DFT results

When monoclinic Li2AuTaTe4 in C2/m is calculated with HSE, the calculated band gap is 0.00 eV.

When orthorhombic MgSnN2 in Pbam is calculated with HSE, the calculated band gap is 2.13 eV. As measured, MgSnN2 (alloy, Fm-3m) has a band gap of 2.3 eV.

We ran HSE on rhombohedral Ho6PoO12 in R-3 (remark: 4f levels left out) and found that its calculated band gap is 2.77 eV.

When Ga3AlN4 in I-42m is calculated with HSE, the calculated band gap is 3.63 eV. As measured, Al0.25Ga0.75N (alloy) has an optical gap of 4.2 eV (film, nanostructure, 10 K, approximate absorption edge, waveguide layer in GaN quantum dot heterostructure, photoluminescence excitation).